Calculated properties

BF2 [P2_1/c, monoclinic] by rev-vdW-DF2 => calculated band gap 4.9 eV
Sr3WO6 [C2/m], -1% biaxial strain in the (010) plane by MS2 => hole mass (harmonic mean over directions) 2.859 m_e
intermetallic ScHfBi [P4/nmm, tetragonal] by r2SCAN => density of states within about 0.2 eV of the Fermi level 0.783 states/eV per atom, shear modulus (Hill average) 33.21 GPa, Young's modulus (Hill average) 87.81 GPa, elastic constant C11 107.8 GPa, elastic constant C12 65.38 GPa, elastic constant C13 60.42 GPa
Ni2MnTaO6 (nickel manganese tantalum oxide) [R3, rhombohedral] by SevenNet-l3i5 (machine-learned potential) => elastic constant C11 207.1 GPa, elastic constant C12 170.5 GPa, elastic constant C13 113.8 GPa, elastic constant C33 231.5 GPa, elastic constant C44 -21.56 GPa
Y2Cr2C3 (yttrium chromium carbide) [C2/m, monoclinic], +2% biaxial strain in the (001) plane by r2SCAN => volume 14 Å³ per atom
Rb2K2Zn2SnSi [Amm2, orthorhombic] by MACE-MPA-0 (machine-learned potential) => volume 35 Å³ per atom
ordered Ge0.875Si0.125 [P-4m2, tetragonal], +2% uniaxial strain along [100] by LDA => energy relative to the unstrained cell 3.359 meV/atom, uniaxial stress, positive in tension 2.257 GPa
MnFe2PdPt2 [P4mm] by LDA (remark: not the ground state; doubtful: it includes the strain energy of another functional's geometry) => formation energy 0.0 eV per atom
GaSb3P3As [Pm, monoclinic] by r2SCAN (remark: doubtful: it relaxed to a cell whose proportions differ from the given one's by over 8%) => formation energy 0.1 eV per atom
MnCoNiAu6 [Cm] by r2SCAN => magnetic moment 0.8 μB per atom
intermetallic UCo4Pb [F-43m, cubic] by LDA => formation energy 0.0 eV per atom
BiSb3Se3 [R-3m, rhombohedral], on the lattice of BiSb3Te3 by HISS => calculated band gap 0.0 eV
Y2Se3 (yttrium selenide) [Ia-3, cubic] by PBEsol => volume 28 Å³ per atom
WCrSi3C5 [P3m1, trigonal] by r2SCAN => density 5.676 g/cm³, mean distance to the nearest neighbour 1.912 Å, lattice constant a 3.107 Å, lattice constant c 13.30 Å, mean distance from the Cr site to its 4 nearest neighbours 1.958 Å
Ca2B2SiO7 [P-421m] by PBEsol => calculated band gap 5.8 eV
C10HgMn2O10 [P-1, triclinic] by HSE06 => calculated smallest direct gap 3.764 eV
hexagonal SrNiO3 by PBEsol => volume 12 Å³ per atom
Hg5Zn2Te7 [R-3m] by BEEF-vdW (remark: doubtful) => density of states within about 0.4 eV of the Fermi level 0.505 states/eV per atom
intermetallic SrLa4Mg [P4/mmm, tetragonal] by MACE-MPA-0 (machine-learned potential) => lowest optical phonon at the zone centre (negative if imaginary) 40.04 cm⁻¹
C2H6Cl5TaTe [Cmc21], +1.8% shear strain between [010] and [001] by HSE06+D3 => mean distance to the nearest neighbour 1.647 Å, shortest distance from Te to its first shell of neighbours 2.121 Å, longest distance from Te to its first shell of neighbours 2.121 Å
intermetallic Ag2Cu5 [C2/c, monoclinic] by EAM (force field) => shear modulus (Hill average) 18.99 GPa, Young's modulus (Hill average) 53.92 GPa, Poisson's ratio (Hill average) 0.420, longitudinal speed of sound in a polycrystal 3.867 km/s, transverse speed of sound in a polycrystal 1.436 km/s, elastic Debye temperature 202.6 K
orthorhombic tridymite (SiO2) [C222_1, orthorhombic], +2% uniaxial strain along [100], other dimensions held by HSE06 => electron effective mass 0.55 electron masses; vs experiment: SiO2 (amorphous): electron mass = 0.5 m_e (film, tunnelling effective mass, thermally grown thin oxide, Fowler-Nordheim tunnelling)
GaAl2Se3 [C2/m] by r2SCAN-L (remark: doubtful: it includes the strain energy of another functional's geometry) => formation energy -0.8 eV per atom
Ti4Pd4Cu4Ga2AlIn [I-42m] by PBEsol => volume 14 Å³ per atom
B-Ta2O5, +1.5% uniaxial strain along [100] by WC => volume 12 Å³ per atom; vs experiment: unstrained Ta2O5 (Pmmm): volume = 12.73 Å³/atom (diffraction)
RaZn2P2 (radium zinc phosphide) [P-3m1, trigonal] by r2SCAN+rVV10 (remark: doubtful: it includes the strain energy of another functional's geometry) => formation energy -0.7 eV per atom
La4RhAg2In [R-3m] by PET-OMAD-S (machine-learned potential) (remark: without LO-TO splitting) => highest zone-center phonon 124 cm⁻¹
C5H4N2O2 [P21/m], at 4 GPa by vdW-DF3-opt1 (remark: doubtful: this method may have relaxed the cell to another structure than the given one) => calculated band gap 2.2 eV
AlFeNi2C (aluminum iron nickel carbide) [P4/mmm, tetragonal] by optB86b-vdW (remark: doubtful: it includes the strain energy of another functional's geometry) => formation energy -0.2 eV per atom
TlInAl2Po4 [P4/mcc, tetragonal] by BEEF-vdW (remark: doubtful: it includes the strain energy of another functional's geometry) => formation energy -0.2 eV per atom
intermetallic Rh5Ni2 [I4/mmm, tetragonal] by PET-OMat-S (machine-learned potential) => formation energy 0.0 eV per atom
ordered Mo0.5W0.5Ge2 [Cmmm, orthorhombic] by r2SCAN => lattice constant a 4.698 Å, lattice constant b 8.185 Å, lattice constant c 4.699 Å, density 10.48 g/cm³, mean distance to the nearest neighbour 2.667 Å, shortest distance from W to its first shell of neighbours 2.697 Å